Band gap: theory against experiment

Chevrel-phase NdMo6Se8. In the lab it is 0 eV (Chevrel, a metal, no gap). Calculations give 0.00 eV with PBEsol.

Chevrel-phase YMo6S8 (R-3). Experiment gives 0 eV (a metal, no gap). Calculations give 0.00 eV with r2SCAN.

Cr3Si-type Zr3Pb. Experiment gives 0 eV (A15, a metal, no gap). Calculations give 0.00 eV with r2SCAN and 0.00 eV with PBE.

Ca3Cu2O4Cl2 (I4/mmm). Experiment gives 1.4 eV (single crystal, 77 K, scanning tunnelling spectroscopy). Calculations give 0.00 eV with PBE, 0.00 eV with r2SCAN and 0.00 eV with LDA.

orthorhombic Li4SnS4. In the lab it is 3.54 eV (orthorhombic). Calculations give 4.28 eV with GW (G0W0 from r2SCAN), 2.87 eV with r2SCAN and 3.48 eV with HSE06.

Lu3Ga5O12 (Ia-3d). Measurements give 5.53 eV (optical gap, 295 K, absorption onset). Calculations give 4.05 eV with r2SCAN, 5.21 eV with HSE06 and 5.86 eV with G0W0 with spin-orbit coupling.

AuCu3-type UIr3. Measurements give 0 eV (AuCu3 type, a metal, no gap). Calculations give 0.00 eV with HSE06, 0.00 eV with r2SCAN and 0.00 eV with PBEsol.

CsCl-type TlBr. In the lab it is 2.68 eV (CsCl type, indirect), 2.7 eV (CsCl type, approximate), 2.64 eV (cubic, 4.2 K) and 2.63 eV (single crystal, luminescence excitation spectra). Calculations give 1.98 eV with PBE, 3.49 eV with GW (G0W0 from HSE06) and 2.33 eV with r2SCAN.

Mn3Sn (P63/mmc). In the lab it is 0 eV (a metal, no gap). Calculations give 0.00 eV with PBE, 0.00 eV with r2SCAN and 0.00 eV with optB86b-vdW.

ThCr2Si2-type BaCo2As2 (I4/mmm). Measurements give 0 eV (metallic, no gap). Calculations give 0.00 eV with PBE, 0.00 eV with HSE06 and 0.00 eV with LDA.

Na2SrGeS4 (R3c). Measurements give 3.8 eV (powder, optical absorption edge). Calculations give 4.53 eV with PBE0, 2.55 eV with PBE and 2.59 eV with PBEsol.

gamma-NaAsSe2. In the lab it is 1.75 eV (powder, optical absorption edge) and 1.87 eV (gamma, monoclinic Pc, powder, 300 K, diffuse reflectance). Calculations give 2.10 eV with DD-RSH-CAM with spin-orbit coupling, 1.80 eV with HSE06 and 2.04 eV with DD-r2SCANH with spin-orbit coupling.